Formula	Space group	Case	Functional	Cell volume per atom [Å³/atom]	expt.
δ-SnAu	P6₃/mmc	-	PBEsol+D3(BJ)	21.7	volume = 22.35 Å³/atom (diffraction)
ordered K₀.₅Li₀.₅I	P4/mmm	-	PET-OMAD-S (machine-learned potential)	35.8	-
BiTlS₂	R3̄m	-	GGA-PBE	27.7	volume = 26.59 Å³/atom (295 K, diffraction)
ZnGeN₂	R3̄m	+1.2% biaxial strain parallel to (0001)	GGA-PBE	10.2	unstrained ZnGeN2 (Pna21): volume = 11.40 Å³/atom (diffraction)
ZnBeS₂	P4̄m2	-3.6% strain applied along the [100] axis	PET-OMAD-S (machine-learned potential)	16.3	-
hcp Cd	P6₃/mmc	-	GGA-PBEsol	20.8	volume = 21.59 Å³/atom (diffraction)
ordered Zr₀.₅Ti₀.₅N	P4/nmm	2/2 SL	MACE-MPA-0 (machine-learned potential)	11.1	-
AuScGe	P6₃mc	-0.5% biaxial strain parallel to (0001)	PET-OMAD-S (machine-learned potential)	18.0	unstrained AuScGe (P63mc): volume = 18.34 Å³/atom (diffraction)